Compound  Space group  Theory  Cell volume per atom [Å³/atom]  measured
Na₂UF₆  P3̄1m  r2SCAN+U  15  Na2UF6 (P3): volume = 13.01 Å³/atom (diffraction)
LiRh₂B₂  C2/c  r2SCAN  14  -
Sr2CaMgSn2  Pmc21  HSE06  32  -
Sr₂PbFeO₆  P2₁/c  r2SCAN+rVV10  13  -
SrCeSc₂O₆  Pmc2₁  r2SCAN  13  -
MnFeGa  P6₃/mmc  r2SCAN  13  -
Ba₃Gd₂O₅Br₂  I4/mmm  r2SCAN+rVV10  21  -
Na3SbS4  Cmc21  PBE  24  Na3SbS4 (P-421c): volume = 23.39 Å³/atom (diffraction)